DFT results

Calculations on BaNi3V2O8(OH)2 [R-3m] with r2SCAN+U yield a bulk modulus of 102 GPa.

With HSE06, we obtain for Ge4As2Te7 [R-3m] a calculated band gap of 0.3 eV.

Experiment gives Ca3Ga2Si3O12 (Ia-3d) a volume of 10.85 Å³/atom (diffraction). With HSE06, we obtain for Ca3Ga2Si3O12 [Ia-3d] a volume of 11 Å³ per atom.

Calculations on the (001) surface plane of MgAgSb [I-4c2] with r2SCAN yield an ionization potential of 4.4 eV.

With r2SCAN+rVV10, we obtain for LiInSnSe4 [I-4] a volume of 28 Å³ per atom.

Calculations on Cd15Be8PdO24 [P1] with HSE06 yield a calculated band gap of 1.8 eV.

With r2SCAN+D4, we obtain for S8O [Pca21] a net moment of 0.0 μB per atom.

With HSE06, we obtain for Sr2GaSnN [P2_1/m] a calculated band gap of 0.1 eV.

Calculations on Li4Mn3Ti2O10 [P-1] with r2SCAN+U yield an overpotential of oxygen evolution of 0.53 V, a free energy of the step from OH to O of 1.53 eV, a free energy of adsorbed OH of 0.63 eV and a distance from 1.6 eV of the free energy of the step from OH to O of 0.07 eV.

When SrCoO3 (Pm-3m) is measured, the volume is 11.23 Å³/atom (diffraction). With r2SCAN, we obtain for perovskite SrCoO3 a volume of 11 Å³ per atom.

In the lab, NdFe4B4 (phase not stated) shows a saturation moment per atom of 0.189 μB (4.2 K, magnetisation in 1.8 T). With r2SCAN, we obtain for NdFe4B4 [P4_2/n] (remark: 4f moments left out) a largest atomic moment of 1.82 μB, a magnetisation of 0.00 T, a size of the spin polarisation at Fermi level of 0.00 % and a lead of parallel spins over the best other order of -112 meV per magnetic atom.

Calculations on Zn15RuO12S4 [Cm] with r2SCAN yield a volume of 13 Å³ per atom.

With r2SCAN, we obtain for novgorodovaite (Ca2(C2O4)Cl2·2H2O) an energy of formation of -1.8 eV per atom.

With r2SCAN, we obtain for the (-111) surface plane of NaAg7Ga8O16 [P1] (remark: may be polar) a surface energy of 0.9 J/m².

With HSE06, we obtain for Tl2Pt2O7 [Fd-3m] a calculated band gap of 1.9 eV.

With r2SCAN+rVV10, we obtain for Hf2CoIn [C2/m] a net moment of 0.0 μB per atom.

Calculations on a neutral barium-site vacancy (V_{Ba}) in Ba3SrAg4 [Pm] (Ba-rich conditions) with r2SCAN yield a defect formation energy of 1.7 eV.

Calculations on T′-phase La2CuO4 with r2SCAN yield an energy of formation of -2.9 eV per atom.

With HSE06, we obtain for BaSm2Mo4O16 [C2/c] a volume of 15 Å³ per atom.

With r2SCAN+rVV10, we obtain for a neutral selenium-site vacancy (V_{Se}) in InGeSe3 [P-31m] a change of the net moment by a vacancy of 0.00 μB.

With r2SCAN, we obtain for HgCd2O3 [C2/m] a density of 8.89 g/cm³ and a cohesive energy of 2.84 eV/atom.

With r2SCAN, we obtain for the (101) surface plane of HfCoSi [Pnma] (remark: on (101), with the saddle 1.07 eV below the gas) a barrier to splitting gaseous H2O in r2SCAN of 0.00 eV.

Calculations on the (100) surface of Li2Sr2Nb3O10 [I4/mmm] with r2SCAN+rVV10 yield a surface energy of 1.2 J/m².

With r2SCAN, we obtain for the (213) surface plane of Rh2HfIn [I4/mmm] a work function of 4.2 eV.

Calculations on Sn3Se [Pmm2] with r2SCAN+rVV10 yield a density of 6.61 g/cm³, an energy above competing phases of 75 meV/atom, a cohesive energy of 3.44 eV/atom and a states at Fermi level of 0.35 per eV per atom.

Calculations on hydrogen at an interstitial site (H_{i}) in TbCd2Sn [P4/mmm] with r2SCAN+rVV10 (remark: 4f moments left out) yield a binding energy of one added H atom of -0.17 eV, a volume that one added H atom takes up of 2.2 Å³ and a change of the cell's net moment with one H atom added of 0.00 μB.

Calculations on the (10-14) surface plane of KDyTe2 [R-3m] (atoms: as cut) with HSE06, as a correction to r2SCAN+rVV10 (remark: 4f levels left out) yield an ionisation energy by HSE06 of 4.64 eV and an electron affinity by HSE06 of 2.72 eV.

With band alignment in G0W0 (on r2SCAN's bands), we obtain for the (10-14) surface plane of KScS2 [R-3m] an ionisation energy by G0W0 of 5.82 eV and an electron affinity by G0W0 at the most stable face of 2.31 eV.

Calculations on a neutral V vacancy in NbVO5 [P4/nmm] (V-rich) with r2SCAN yield a defect formation energy of 12.8 eV.

With r2SCAN+rVV10, we obtain for the (110) surface plane of Cu2HgSnSe2S2 [C2] a surface energy of 0.6 J/m².

Calculations on Ca3Mo2O7 [Cmc21] with r2SCANh yield a largest atomic moment of 0.97 μB, a magnetisation of 0.00 T and a lead of parallel spins over the best other order of -108 meV per magnetic atom.

Calculations on the (012) surface plane of Zr2BeAs [P2_1/m] with r2SCAN yield a surface energy of 1.8 J/m².